crystal; symmetry; case; method; remark; result; experiment
ZrFeIr; Imma, No. 74; -; r2SCAN meta-GGA; -; "G-modulus 91 GPa; E 236 GPa"; -
Mg4CoCu3; Pmm2, No. 25; -; r2SCAN meta-GGA; -; "density ρ 4.57 g/cm^3; ΔE vs. competing phases 153 meV/atom; cohesive energy 2.84 eV atom⁻¹; density of states at the Fermi level 0.35 per eV per atom"; -
ordered Hg0.2Cd0.8Te; I-4, No. 82; -; HSE06 hybrid DFT; -; calculated E_g 1.24 eV; Hg0.2Cd0.8Te (alloy, F-43m): band gap = 1.05 eV (300 K, optical transmission)
PbTaSe2; P-6m2, No. 187; -; r2SCAN meta-GGA; -; ΔE_f -0.69 eV atom⁻¹; -
Sr2ThO4; Pbam; (010) surface; r2SCAN meta-GGA; -; ionization energy 4.20 eV; -
AgHg2BSe4; I-4; -; HSE06 hybrid DFT; -; magnetic moment 0.00 μ_B/atom; -
NiSb2O4; P4_2/mbc, No. 135; -; r2SCAN+U+rVV10; -; calculated E_g 2.32 eV; -
Sc3GeS2(010) surface; Immm, No. 71; -; r2SCAN meta-GGA; -; work function φ 3.25 eV; -
kesterite Cu2ZnSiTe4; -; temperature: 300; HSE06 hybrid DFT; -; "lattice thermal conductivity along the most conductive direction at 300 K from the Boltzmann transport equation with HSE06 6.33 W m-1 K-1; Tr(κ_L)/3 of the isotope-pure crystal at 300 K from the phonon Boltzmann equation with HSE06 6.26 W m-1 K-1; four-phonon scattering fraction for heat-carrying phonons at 300 K (BTE, HSE06) 12.9 %; Λ_50 at 300 K (phonon BTE, HSE06) 111.0 nm; a-axis lattice thermal conductivity at 300 K (BTE, HSE06) 6.05 W m-1 K-1; HSE06-BTE κ_l ∥ b at 300 K 6.05 W m-1 K-1"; -
CaMgZn4; F-43m, No. 216; -; r2SCAN meta-GGA; -; ΔE_f -0.21 eV atom⁻¹; -
MgAl10O16; R3m, No. 160; -; Boltzmann equation in r2SCAN; -; "relative coherence contribution to the lattice thermal conductivity at 300 K (BTE, r2SCAN) 6.02 %; max-to-min anisotropy ratio of the phonon thermal conductivity at 300 K from r²SCAN BTE calculations 1.03; smallest eigenvalue of the κ_L tensor at 300 K (r2SCAN-BTE) 25.18 W m-1 K-1; mean relative spectral width of the phonon modes at 300 K from Boltzmann transport theory at the r²SCAN level 0.81 %; orientationally averaged κ_lat at 300 K from r2SCAN 25.75 W m-1 K-1"; -
Zr(SeO4)2; Pnma, No. 62; -; HSE06 hybrid DFT; -; calculated direct gap E_g^dir 4.88 eV; -
Mo2SeS3; P21/m; -; HSE06 hybrid DFT; -; calculated E_g 1.37 eV; Mo2SeS3 (alloy, P63/mmc): optical gap = 1.79 eV (1 layer, photoluminescence)
Mg2CdTe3; Cc, No. 9; -; G0W0 with spin-orbit coupling; -; calculated E_g 2.97 eV; -
Mo5As4; I4/m, No. 87; -; phonons alone in r2SCAN, at 300 K; -; "r2SCAN electron mean free path at 300 K, including any spin-orbit correction 4.6 nm; phonon-limited electrical resistivity at 300 K 46.03 uOhm cm"; -
anti-Th3P4-type La4Bi3; -; -; r2SCAN+rVV10, Reuss's bound at 300 K; -; K_R (300 K, r2SCAN+rVV10) 49.9 GPa; -
Ga2AlN3; Imm2, No. 44; -; G0W0 from r2SCAN (with r2SCAN's spin-orbit coupling added); -; "calculated smallest direct gap from G0W0 with spin-orbit coupling 4.20 eV; calculated energy of the minimum direct gap above E_g in G₀W₀ with SO coupling 0.00 eV"; -
TiV2O4; Fd-3m, No. 227; -; r2SCAN+rVV10; -; "max. atomic moment 2.00 μB; saturation magnetic polarisation J_s 0.00 T; E(lowest non-FM order) − E(FM) -275 meV per magnetic atom"; -
LaCoAl4; Pmma, No. 51; -; r2SCAN with the coupling to phonons; -; Sommerfeld coefficient γ (r2SCAN, SOC-corrected where applicable) 3.01 mJ/(mol K²); -
AgGa3As2Se2; C2, No. 5; -; r2SCAN meta-GGA; -; atomic volume 23.9 Å^3/atom; -
HgGa4As4Se; R3m, No. 160; -; HSE06 hybrid DFT; -; lattice thermal conductivity along the most conductive direction at 300 K from the Boltzmann transport equation with HSE06 7.46 W m-1 K-1; -
Mg2MnF6; P-31m, No. 162; -; r2SCAN+U; -; calculated E_g 5.05 eV; -
KNa3Hf2O6; P6_3/mcm, No. 193; -; r2SCAN meta-GGA; -; "density ρ 5.81 g/cm^3; ΔE vs. competing phases 92 meV/atom; cohesive energy 5.55 eV atom⁻¹"; -
Pt7InSb2; I4/mmm; -; r2SCAN+rVV10; -; "density ρ 16.04 g/cm^3; ΔE vs. competing phases 16 meV/atom; cohesive energy 5.48 eV atom⁻¹; density of states at the Fermi level 0.28 per eV per atom"; -
Sr4Zn; I4/mmm; (110) surface; r2SCAN meta-GGA; -; surface energy 0.42 J/m2; -
LaPd2Al2; P4/nmm, No. 129; -; a learned potential, harmonic, on a structure that the potential relaxed and DFT didn't; -; "MLIP-predicted lowest ω_opt(Γ) (< 0 if imaginary) 64 cm-1; maximum phonon frequency at Γ from a machine-learned interatomic potential (no NAC) 302 cm-1; MLIP-predicted frequency of the softest cell-doubling mode (negative for an unstable mode) 32 cm-1; largest imaginary phonon frequency from a machine-learning potential (given as negative, 0 if none) 0 cm-1; MLIP maximum phonon frequency 302 cm-1; first moment of the normalised phonon DOS from a machine-learned potential 164 cm-1"; -
BaTiSi3O9; P-6c2; -; r2SCAN+rVV10; -; atomic volume 13.3 Å^3/atom; volume = 13.31 Å³/atom (diffraction)
Sc3SbSe2; P-3m1, No. 164; -; r2SCAN meta-GGA; -; "avg. imaginary dielectric constant from band-to-band transitions (800–2500 nm) 13.8; volume-normalized absorption cross-section of a small spherical particle in water, averaged over λ = 700–1350 nm 13.8 μm² per μm³; volume-normalized absorption cross-section of a small spherical particle in water, averaged over λ = 400–700 nm 20.5 μm² per μm³"; -
wurtz-kesterite Li2ZnSnS4; -; -; r2SCAN meta-GGA; -; magnetic moment 0.00 μ_B/atom; -
DyNbO4; I4_1/amd, No. 141; -; DD-r2SCANH; 4f levels left out; bandgap difference (lowest direct − fundamental, DD-r2SCANH) 0.00 eV; -
NbFe3Ni12; P4/mmm, No. 123; -; r2SCAN+DMFT at 600 K with a fixed double counting, paramagnetic, with an assumed rate for phonons; -; "dc resistivity ρ at T = 600 K (DMFT) 152 uOhm cm; thermopower S (DMFT, PM phase, 600 K) 17 μV/K"; -
LiBi3O6; P2_1/c, No. 14; -; r2SCANh; -; "electronic dielectric constant 5.45; frequency of the lowest Γ-point optical mode -59 cm-1; highest zone-centre vibrational frequency including the LO shift 616 cm-1"; -